Compound & Space group & System & Theory & Remark & Highest optical phonon frequency at Γ [cm^-1] & expt. \\
\hline
Mo1 Se1 Te1 & P-3m1, No. 164 & (0001) biaxial strain, ε = +2% & PBE+D3(BJ) & without LO-TO splitting & 317 & - \\
Al1 Ga1 Ni2 & Fm-3m, No. 225 & - & PBEsol & without LO-TO splitting & 311 & - \\
Cd4 Se1 Te3 & P3m1, No. 156 & (0001) biaxial strain, ε = +2% & bond-order (force field) & without LO-TO splitting & 203 & - \\
HZO (HfZrO$_4$) & P-4m2, No. 115 & 8 GPa & PBEsol & without LO-TO splitting & 688 & - \\
Mg4 S3 Te1 & P3m1, No. 156 & - & PBEsol & without LO-TO splitting & 387 & - \\
O4 Ti1 V1 & I-4m2, No. 119 & - & PET-OMat-S (machine-learned potential) & without LO-TO splitting & 594 & - \\
rutile titanium dioxide & P4$_2$/mnm, No. 136 & - & PBE & without LO-TO splitting & 770 & highest zone-centre phonon 826 cm⁻¹ (rutile, Raman) \\
Ge1 Si5 & I-4m2, No. 119 & 4 GPa & PBEsol & without LO-TO splitting & 518 & - \\
Ba2 O6 Sn1 Ti1 & P4/mmm, No. 123 & (001) biaxial strain, ε = +4.5% & PET-OMat-S (machine-learned potential) & without LO-TO splitting & 719 & - \\
Hf1 Mo2 Ti1 W2 & Imm2, No. 44 & - & PET-MAD-S 1.6 (machine-learned potential) & without LO-TO splitting & 326 & - \\
molybdenum diselenide (MoSe$_2$) & - & free-standing 2D crystal, both in-plane lattice constants changed by +1% & PBEsol & without LO-TO splitting & 352 & - \\
wurtzite aluminum nitride & - & - & r2SCAN+rVV10 & without LO-TO splitting & 745 & AlN (F-43m): highest zone-centre phonon 646 cm⁻¹ (film, infrared spectroscopic ellipsometry) \\